| formula | symmetry | system | measured | theory | remark | result |
|---|---|---|---|---|---|---|
| BFeN2 | P-3m1 | - | - | r2SCAN+rVV10 | - | near-Fermi-level density of states (DOS, window half-width ≈ 0.2 eV) 0.385 states/eV per atom |
| Co3Ni2Pd3 | Pmm2 | - | - | PBEsol | - | V/N 12 Å3/atom |
| GaB2As3 | P3m1 | - | - | HSE06 | - | calculated energy gap 0.4 eV |
| BaMnO2S | P4/mmm | - | - | PBEsol | - | maximum local spin moment 2.317 μ_B |
| In2SSe | - | isolated sheet, isotropic in-plane strain of +1.2% | - | PBEsol | doubtful | ionization potential (IP) 6.2 eV |
| AlGaInN3 | P3m1 | (0001) plane strained biaxially by +2.25%, remaining dimensions unchanged | - | PBE | - | electron band mass 0.13 m0 |
| O8VZr3 | Pm-3m | under an applied pressure of 2 GPa | - | PBEsol | - | unit-cell edge length a 4.973 Å; ρ_calc 6.112 g/cm3; mean NN distance 2.120 Å; shortest V–neighbor distance in the first coordination shell 2.104 Å; maximum distance from V to its first-shell neighbors 2.104 Å; ΔV/V_0 -0.770 % |
| Ge2Si2Ti3Zr | Pm | under an applied pressure of 12 GPa | - | PBE | - | near-Fermi-level density of states (DOS, window half-width ≈ 0.2 eV) 0.371 states/eV per atom |
| Ga3AlN4 | C2/m | - | - | LDA | - | V/N 9 Å3/atom |
| Mg2PdZn | P4/mmm | -3% uniaxial deformation along [110] | - | PET-OMat-S (machine-learned potential) | without LO-TO splitting | highest phonon wavenumber at q = 0 (without LO–TO splitting) 260 cm⁻¹ |
| CFe4 | Pm-3m | using the Fe4N cell parameters | - | PBEsol | - | magnetic moment per atom 1.5 μB per atom |
| fluorite-type CoSi2 | Fm-3m | -0.5% uniaxial deformation along [111] | - | GFN1-xTB (tight binding) | - | strain-induced change in total energy 0.135 meV atom⁻¹; σ (uniaxial, tension positive) -0.718 GPa |
| AgAlO3 | Pm-3m | - | - | MACE-MPA-0 (machine-learned potential) | - | V/N 13 Å3/atom |
| Ba2Hf3O9Sr | P4/mmm | - | - | PW91 | - | formation energy -3.5 eV atom⁻¹ |
| InSc3N4 | I4/mmm | - | - | revPBE | - | calculated lowest direct bandgap 0.759 eV |
| ClO3Rb | R3m | +1.6% uniaxial deformation along [1-100] | - | PBE0 | - | calculated energy gap 7.7 eV |
| AlN6P5 | P-6m2 | - | - | r2SCAN+D3(BJ) | - | near-Fermi-level density of states (DOS, window half-width ≈ 0.4 eV) 0.260 states/eV per atom |
| CO4Si | I41md | -1.2% uniaxial deformation along [110] | - | PBEsol+D3 | - | electron band mass 0.51 m0 |
| Al2O6SnSr | I-42m | under an applied pressure of 2 GPa | - | r2SCAN | - | V/N 10 Å3/atom |
| MgO6Zn5 | P3m1 | - | - | HSE06@PBE | - | calculated energy gap 2.7 eV |
| GdLuO3 | P3m1 | - | - | MACE-MPA-0 (machine-learned potential) | - | frequency of the lowest Γ-point optical mode (negative values denote imaginary frequencies) 91.14 cm⁻¹ |
| Co3Fe2Ni3 | Pmc21 | shear strain of +1.8% between the [001] and [010] directions | - | PBEsol | - | magnetic moment per atom 1.5 μB per atom |
| B20 GeMn | - | - | ordered moment 1.81 μB (for Mn, in a model of a helix of constant moment, at 1.8 K, by neutron diffraction, on a powder) | PBE | - | near-Fermi-level density of states (DOS, window half-width ≈ 0.2 eV) 0.395 states/eV per atom; spin polarisation in the vicinity of the Fermi level -33.40 %; maximum local spin moment 2.312 μ_B |
| Mg3O8Zn5 | P3m1 | P3m1 chemical order, 12% hetero-pairs | - | PBEsol+D3(BJ) | doubtful: it includes the strain energy of another functional's geometry | E − E(P3m1 order, 25% unlike pairs) 1.277 meV atom⁻¹ |